Computed values

Sc<sub>3</sub>PdGa<sub>2</sub> intermetallic in P4/mmm, (101) face, 9.4 Å thick; HISS; N(E) within ~0.2 eV of E<sub>F</sub>: 0.479 states/eV per atom
CrWCN in P3m1, S at the N position, 1-in-9 replacement; PET-OMAD-S (machine-learned potential); substitution energy E<sub>sub</sub>: 1.72 eV
La<sub>4</sub>Ir<sub>3</sub>RhAu<sub>2</sub> intermetallic in Cm; r2SCAN-L; mean atomic volume: 23.8 Å3/atom
Nb2C in Pnma, Pb substituting for Nb (site 2 of 2), 1 in 16; vdW-DF3-opt1 (remark: doubtful: it includes the strain energy of another functional's geometry); substitution energy E<sub>sub</sub>: 4.13 eV
zirconium nickel silicide (ZrNi<sub>2</sub>Si<sub>2</sub>) in P4/nmm, (100) face, 7.6 Å thick; DFT (PBEsol); N(E) within ~0.2 eV of E<sub>F</sub>: 0.608 states/eV per atom
lithium niobate-type ZnGeO<sub>3</sub>; DFT (r2SCAN); CBM effective mass: 0.25 m0
scandium telluride (Sc<sub>3</sub>Te<sub>4</sub>) in C2/m, (110) face, 7.8 Å thick; DFT (r2SCAN); average nearest-neighbor distance ⟨d<sub>NN</sub>⟩: 2.815 Å; film thickness measured between the outermost atomic centers: 6.997 Å; shortest interatomic distance: 2.783 Å
Cr3Si-type Nb<sub>3</sub>Pt, Pd at the Nb position, 1-in-24 replacement; DFT (PBEsol); substitution energy E<sub>sub</sub>: -0.17 eV
YRhPdZn in F-43m, (110) surface, 4.5 Å film; optB86b-vdW; N(E) within ~0.2 eV of E<sub>F</sub>: 0.442 states/eV per atom
ordered Cd<sub>0.5</sub>Hg<sub>0.5</sub>S<sub>0.25</sub>Se<sub>0.75</sub> in Pm, Br at the S position, 1-in-4 replacement; DFT-LDA; substitution energy E<sub>sub</sub>: 0.08 eV
cesium strontium fluoride (CsSrF<sub>3</sub>) in P4/mbm, neutral vacant F site (2-fold site), 30-atom supercell, elemental reference states; DFT (PBEsol); energy of formation: 6.21 eV
Y3PBi2 in P-3m1; PET-OMAD-S (machine-learned potential); formation energy per atom: -1.18 eV per atom
ordered Mg<sub>0.375</sub>Zn<sub>0.625</sub>O in R3m, Ca at the Mg position (site 3 of 3), 1-in-9 replacement; DFT (r2SCAN); cell parameter a: 3.245 Å; unit cell dimension c: 63.19 Å; mean distance between the dopant and its 4 nearest neighbours: 2.186 Å; relative change in mean atomic volume: 1.653 %
ordered In<sub>0.125</sub>Ga<sub>0.375</sub>Al<sub>0.5</sub>As in C2, neutral vacant Al site (site 1 of 3), simulation box of 32 atoms; DFT-LDA; computed largest E<sub>g</sub> near the Fermi energy: 0.382 eV; computed energy gap between occupied and unoccupied states: 0.000 eV
barium copper arsenide (BaCuAs) in P6<sub>3</sub>/mmc; rMS-RPBEl; N(E) within ~0.4 eV of E<sub>F</sub>: 0.152 states/eV per atom
Sb<sub>2</sub>CrS<sub>6</sub> in C2/m, atomically thin sheet, number of layers: 1; r2SCAN+rVV10; average nearest-neighbor distance ⟨d<sub>NN</sub>⟩: 2.467 Å; thickness between the outermost atoms: 3.019 Å; cell parameter a: 3.601 Å; lattice constant b: 18.59 Å
Ga<sub>6</sub>As<sub>5</sub>Sb in Pmm2, Sn at the As position (site 2 of 3), 1-in-20 replacement; DFT (r2SCAN); computed largest E<sub>g</sub> near the Fermi energy: 0.462 eV; computed energy gap between occupied and unoccupied states: 0.000 eV
V<sub>4</sub>CrMn<sub>3</sub> intermetallic in P4/mmm, (110) face, 10.1 Å thick; DFT (PBEsol); N(E) within ~0.2 eV of E<sub>F</sub>: 0.976 states/eV per atom
Nb<sub>2</sub>Mo<sub>3</sub> intermetallic in R-3m, neutral B interstitial defect, simulation box of 35 atoms; r2SCAN+rVV10+SOC; N(E) within ~0.4 eV of E<sub>F</sub>: 0.532 states/eV per atom
HfRh2Ag in P4/mmm, neutral Ag vacancy, 32-atom cell, from the pure elements; DFT (PBEsol); energy of formation: 2.07 eV
Ti3AlC2 in P63/mmc, Au substituting for Al, 1 in 8; vdW-DF3-opt1; N(E) within ~0.4 eV of E<sub>F</sub>: 0.374 states/eV per atom
BaCuPS4 in I-4, neutral Cu vacancy, 28-atom cell, from the pure elements; DFT (r2SCAN); energy of formation: 0.34 eV
LaVN2 in P31, P substituting for N, 1 in 18; DFT (PBEsol); N(E) within ~0.4 eV of E<sub>F</sub>: 0.624 states/eV per atom
strontium lead fluoride (Sr<sub>5</sub>Pb<sub>3</sub>F) in Fmmm; r2SCAN+rVV10; N(E) within ~0.4 eV of E<sub>F</sub>: 0.563 states/eV per atom
layered LiNbO<sub>2</sub>, Ta at the Li position, 1-in-8 replacement; hybrid DFT (HSE06); computed largest E<sub>g</sub> near the Fermi energy: 1.338 eV; computed energy gap between occupied and unoccupied states: 0.000 eV
Mo2Co3Si4 in Imm2; DFT (r2SCAN); formation energy per atom: -0.29 eV per atom
zinc indium tin nitride (ZnIn<sub>2</sub>SnN<sub>4</sub>) in Pmm2; DFT (r2SCAN); mean atomic volume: 14.6 Å3/atom
AgNCO in P2<sub>1</sub>/m; r2SCAN+D3(BJ); cell parameter a: 3.614 Å; lattice constant b: 5.841 Å; unit cell dimension c: 5.768 Å [expt.: a = 5.474, b = 6.378, c = 3.417 Å (neutron powder diffraction, on the paper's own axes)]
(110)-oriented ordered Hf<sub>0.2</sub>Ti<sub>0.8</sub>N surface in I4/mmm, 6.4 Å thick; DFT (r2SCAN); average nearest-neighbor distance ⟨d<sub>NN</sub>⟩: 2.063 Å; film thickness measured between the outermost atomic centers: 4.566 Å; shortest interatomic distance: 1.976 Å
manganese tin fluoride (Mn<sub>2</sub>SnF<sub>6</sub>) in P-31m, (11-20) face, 8.3 Å thick; hybrid DFT (HSE06); maximum local spin moment: 4.427 μ_B
corundum-type Ti<sub>2</sub>O<sub>3</sub>, Mn at the Ti position, 1-in-16 replacement; DFT (r2SCAN); N(E) within ~0.4 eV of E<sub>F</sub>: 0.383 states/eV per atom; spin polarisation in the vicinity of the Fermi level: -4.35 %; total magnetic moment per cell: 4.064 μ_B; maximum local spin moment: 4.098 μ_B
NbNi<sub>2</sub>Al intermetallic in P4/mmm, (110) face, 9.8 Å thick; HISS (remark: doubtful: it includes the strain energy of another functional's geometry); surface energy γ: 2.22 J/m²